Task: estimate the SevenNet-l3i5 (machine-learned potential) result for the Ta-W compound TaW3 (space group No. 71) (remark: without LO-TO splitting).
Answer: highest zone-center phonon frequency 193 cm-1

Q: What does PET-MAD-S 1.6 (machine-learned potential) give for AlRbSbH (space group No. 160) (remark: without LO-TO splitting)?
A: The highest zone-center phonon frequency is 1600 cm-1.

Task: estimate the PET-MAD-S 1.6 (machine-learned potential) result for InGa6Sb5As2 (space group R3m) (remark: without LO-TO splitting).
Answer: highest zone-center phonon frequency 255 cm-1

Q: What does CHGNet 0.3.0 (machine-learned potential) give for Rb2AsAgCl6 (space group No. 225) (same cell size and shape as Rb2ScAgCl6) (remark: without LO-TO splitting)?
A: The highest zone-center phonon frequency is 271 cm-1.

Task: estimate the DFT (PBEsol) result for inverse Heusler CoFe2Ge (remark: without LO-TO splitting).
Answer: highest zone-center phonon frequency 266 cm-1

Q: What does SevenNet-l3i5 (machine-learned potential) give for the magnesium lead tin selenide MgPbSn4Se6 (space group No. 10) (+1.2% shear, axes [001] and [010]) (remark: without LO-TO splitting)?
A: The highest zone-center phonon frequency is 188 cm-1.

Task: estimate the DFT (r2SCAN) result for ScPS (space group P4/nmm) (on the lattice of ScAsS) (remark: without LO-TO splitting).
Answer: highest zone-center phonon frequency 272 cm-1

Q: What does DFT (r2SCAN) give for the Mg-Zn-Cd compound Mg3ZnCd (space group No. 44) (remark: without LO-TO splitting)?
A: The highest zone-center phonon frequency is 280 cm-1.

Q: What does hybrid DFT (HSE06) give for Al3Ti6CN2 (space group No. 12) (remark: without LO-TO splitting)?
A: The highest zone-center phonon frequency is 705 cm-1.

Task: estimate the hybrid DFT (HSE06) result for Ag4KCsRb2Te4 (space group No. 12) (remark: without LO-TO splitting).
Answer: highest zone-center phonon frequency 141 cm-1

Q: What does DFT (r2SCAN) give for the sodium gallium oxide NaGaO2 (space group No. 122) (biaxially strained by -3% in the (100) plane, cell otherwise fixed) (remark: without LO-TO splitting)?
A: The highest zone-center phonon frequency is 759 cm-1.

Task: estimate the r²SCAN+D3(BJ) result for Al4Se3S3 (space group No. 8) (-0.5% [001] uniaxial strain) (remark: without LO-TO splitting).
Answer: highest zone-center phonon frequency 514 cm-1

Task: estimate the DFT (r2SCAN) result for the hafnium manganese oxide Hf3MnO (space group No. 221) (remark: without LO-TO splitting).
Answer: highest zone-center phonon frequency 516 cm-1

Q: What does DFT (PBEsol) give for Mg5STe4 (space group No. 119) (remark: without LO-TO splitting)?
A: The highest zone-center phonon frequency is 307 cm-1.

Q: What does DFT (PBEsol) give for In3AlPAs3 (space group Pmm2) (remark: without LO-TO splitting)?
A: The highest zone-center phonon frequency is 376 cm-1.

Q: What does r²SCAN+rVV10 give for Zn3Cd3Te5Se (space group No. 8) (same cell size and shape as Pb3Zn3Te5Se) (remark: without LO-TO splitting)?
A: The highest zone-center phonon frequency is 253 cm-1.

Q: What does DFT (r2SCAN) give for Ga3In2As3Sb2 (space group No. 160) (remark: without LO-TO splitting)?
A: The highest zone-center phonon frequency is 255 cm-1.

Q: What does DFT (PBEsol) give for ferroelectric NaNO2 (at 2.5 GPa) (remark: without LO-TO splitting)?
A: The highest zone-center phonon frequency is 1355 cm-1.
Measurements on NaNO2 (ferroelectric, Imm2) at ambient pressure find a highest zone-centre phonon of 1320 cm⁻¹ (298 K, nu1 internal mode, A1; only TO frequencies listed).

Q: What does DFT (LDA) give for NO2 (space group No. 2) (at 2 GPa) (remark: without LO-TO splitting)?
A: The highest zone-center phonon frequency is 1779 cm-1.
Experiment gives NO2 (Im-3) at ambient pressure a highest zone-centre phonon of 1724 cm⁻¹ (Raman).

Q: What does PET-OMat-S (machine-learned potential) give for the Hf-Ru-Ga compound HfRu2Ga (space group No. 123) (remark: without LO-TO splitting)?
A: The highest zone-center phonon frequency is 222 cm-1.

Q: What does DFT (PBEsol) give for hexagonal CrSi2 (remark: without LO-TO splitting)?
A: The highest zone-center phonon frequency is 483 cm-1.
In the lab, it shows a highest zone-centre phonon of 456 cm⁻¹ (the highest Raman-active mode, at 295 K, by Raman spectroscopy, on a single crystal).

Task: estimate the SevenNet-l3i5 (machine-learned potential) result for MgCu2SiSeTe3 (space group No. 8) (remark: without LO-TO splitting).
Answer: highest zone-center phonon frequency 340 cm-1

Q: What does DFT (r2SCAN) give for NaRa2O6Br (space group Fm-3m) (on the lattice of NaRa2O6I) (remark: without LO-TO splitting)?
A: The highest zone-center phonon frequency is 604 cm-1.

Q: What does DFT (r2SCAN) give for the Zr-W-Pt compound Zr6WPt (space group No. 139) (ε = -2.4% along [110], all other strain components zero) (remark: without LO-TO splitting)?
A: The highest zone-center phonon frequency is 206 cm-1.

Task: estimate the PET-OMat-S (machine-learned potential) result for alpha-PtTi (remark: without LO-TO splitting).
Answer: highest zone-center phonon frequency 237 cm-1

Task: estimate the DFT (r2SCAN) result for the Hf-V-Mo compound Hf2VMo2 (space group No. 166) (remark: without LO-TO splitting).
Answer: highest zone-center phonon frequency 217 cm-1

Q: What does PET-OMat-S (machine-learned potential) give for HfTiAu2 (space group P4mm) (at 10 GPa) (remark: without LO-TO splitting)?
A: The highest zone-center phonon frequency is 268 cm-1.

Task: estimate the DFT (LDA) result for CdI2-type NiO2 (+0.8% [1-100] uniaxial strain) (remark: doubtful: it relaxed to a cell whose proportions differ from the given one's by over 8%; without LO-TO splitting).
Answer: highest zone-center phonon frequency 660 cm-1

Q: What does hybrid DFT (HSE06) give for L12 CoNi3 (space group No. 221) (remark: without LO-TO splitting)?
A: The highest zone-center phonon frequency is 297 cm-1.

Task: estimate the SevenNet-l3i5+D3(BJ) (machine-learned potential) result for the calcium lanthanum ruthenium oxide Ca2LaRuO6 (space group No. 2) (remark: not the ground state; doubtful; without LO-TO splitting).
Answer: highest zone-center phonon frequency 682 cm-1

Q: What does DFT (r2SCAN) give for Y2CuZnAs2O2 (space group P-4m2) (+2.4% biaxial strain in the (110) plane) (remark: without LO-TO splitting)?
A: The highest zone-center phonon frequency is 547 cm-1.

Q: What does EAM (force field) give for the Pt-Ag compound Pt8Ag (space group No. 139) (remark: without LO-TO splitting)?
A: The highest zone-center phonon frequency is 176 cm-1.